Task: estimate the HSEsol result for the HfSbTe (100) surface [Immm, orthorhombic] (3.8 Å thick).
Answer: calculated smallest direct gap 0.583 eV

Task: estimate the HSEsol result for a slab cut parallel to the (001) plane of calcium cadmium oxide (Ca₂CdO₃) (~10 Å slab cut parallel to the {110} planes of the cubic parent structure).
Answer: calculated smallest direct gap 2.653 eV

Q: What does r²SCAN give for the (100) face of cesium sodium tantalum sulfide (CsNa₂TaS₄) [I-42m, tetragonal] (14.4 Å thick)?
A: The calculated smallest direct gap is 2.701 eV.

Task: estimate the PBEsol+D3 result for the Ca₂ZnNAs (100) surface [P2₁/m, monoclinic] (12.7 Å thick).
Answer: calculated smallest direct gap 0.769 eV

Task: estimate the mBEEF result for the BaAg₂SnS₂Se₂ (100) surface [C2, monoclinic] (4.1 Å thick).
Answer: calculated smallest direct gap 2.169 eV

Task: estimate the SG4 result for the (11-20) face of thallium cadmium indium bromide (TlCdInBr₆) [P312, trigonal] (10.5 Å thick).
Answer: calculated smallest direct gap 2.959 eV

Q: What does HISS give for a sheet of In7GaSe5S3 [Pm] (1 layer)?
A: The calculated smallest direct gap is 2.842 eV and the hole mass (harmonic mean over directions) is 4.476 m_e.

Q: What does r2SCAN+rVV10 give for a 2D slab of PtS₂Cl₂ [C2/m, monoclinic] (4-layer slab)?
A: The calculated smallest direct gap is 0.878 eV.

Q: What does r²SCAN give for the Rb₂CuAuCl₂Br₄ (100) surface [I4/mmm, tetragonal] (3.7 Å thick) (remark: doubtful: the gap is so narrow that the bands may be crossed or inverted)?
A: The calculated smallest direct gap is 0.063 eV.

Task: estimate the r²SCAN result for MgY2F8 [C2/m].
Answer: calculated smallest direct gap 8.199 eV

Task: estimate the HISS result for the (100) surface of K3OBr [P4/mbm] (7.3 Å film).
Answer: calculated smallest direct gap 2.486 eV

Q: What does GGA-PBEsol give for the (010) face of calcium indium bromide (CaInBr₃) [Cmcm, orthorhombic] (13.8 Å thick)?
A: The calculated smallest direct gap is 3.041 eV.

Q: What does GGA-PBEsol give for Ag₂SO₃ (silver(I) sulfite) [P2₁/c, monoclinic]?
A: The calculated smallest direct gap is 2.193 eV.
Measurements on it find an optical gap of 3.31 eV (powder, UV-vis diffuse reflectance).

Q: What does HSE06 give for the Mg₂Zn₃S₂Te₃ (11-20) surface [R3m, rhombohedral] (6.3 Å thick)?
A: The calculated smallest direct gap is 3.028 eV.

Q: What does HSE06 give for the ScTlGeBr₆ (11-20) surface [P312, trigonal] (14.0 Å thick)?
A: The calculated smallest direct gap is 3.872 eV.

Task: estimate the HISS result for a 2D slab of SnTeS₄ [Pmn2₁, orthorhombic] (4-layer slab).
Answer: calculated smallest direct gap 1.725 eV and hole mass (harmonic mean over directions) 0.519 m_e

Task: estimate the GGA-PBEsol result for the (010) face of barium magnesium oxide (BaMgO₂) [Pnma, orthorhombic] (8.7 Å thick).
Answer: calculated smallest direct gap 2.200 eV

Q: What does HSE06 give for the B-ditantalum pentoxide (001) surface (8.0 Å thick)?
A: The calculated smallest direct gap is 4.565 eV.
As measured, bulk Ta2O5 (Amm2) has a band gap of 4.0 eV (powder, diffuse reflectance).

Task: estimate the r2SCAN+D3(BJ) result for a 2D slab of Bi₃SbS₂Te₄ [Pm, monoclinic] (2-layer slab).
Answer: calculated smallest direct gap 0.583 eV

Q: What does HSE06 give for Pb₃SeTe₂ [Pmmn, orthorhombic]?
A: The calculated smallest direct gap is 0.990 eV.

Task: estimate the LAK result for half-Heusler ScNiSb [F-43m].
Answer: calculated smallest direct gap 1.372 eV

Task: estimate the r²SCAN result for the (11-20) surface of FrKCl2 [R-3m] (11.7 Å film).
Answer: calculated smallest direct gap 4.675 eV

Task: estimate the r²SCAN result for RbZnP [P63/mmc].
Answer: calculated smallest direct gap 1.101 eV

Q: What does HSE06 give for cesium beryllium bromide (CsBeBr₃) [Cmc2₁, orthorhombic]?
A: The calculated smallest direct gap is 5.802 eV.

Q: What does GGA-PBEsol give for francium thorium iodide (Fr₂ThI₆) [P-3m1, trigonal]?
A: The calculated smallest direct gap is 3.061 eV.

Task: estimate the HSE12s result for a 2D slab of Nb₃TeI₇ [P3m1, trigonal] (2-layer slab).
Answer: calculated smallest direct gap 0.721 eV

Task: estimate the HSE06 result for the Ag₂HgGeSeTe₃ (010) surface [Cm, monoclinic] (8.9 Å thick).
Answer: calculated smallest direct gap 1.679 eV

Q: What does HSE06 give for the (11-20) face of yttrium scandium nitride (Y₂ScN₃) [P-3m1, trigonal] (5.0 Å thick)?
A: The calculated smallest direct gap is 0.797 eV.

Task: estimate the r²SCAN result for the (100) face of indium gallium arsenide (In₄GaAs₅) [I-4, tetragonal] (14.2 Å thick).
Answer: calculated smallest direct gap 1.036 eV
As measured, In0.8Ga0.2As (alloy, zinc blende, F-43m) has a band gap of 0.55 eV (film, 77 K, photoluminescence).

Q: What does r2SCAN+rVV10 give for the CsHO (010) surface [Pnma, orthorhombic] (8.6 Å thick)?
A: The calculated smallest direct gap is 2.938 eV.

Q: What does HSE06+D3(BJ) give for a 2D slab of hafnium titanium tin sulfide (Hf₂TiSnS₈) [C2/m, monoclinic] (1-layer slab)?
A: The calculated smallest direct gap is 1.670 eV.

Q: What does HSE06 give for the (100) surface of Ba2GaAsP [Pmmn] (8.6 Å film)?
A: The calculated smallest direct gap is 1.580 eV.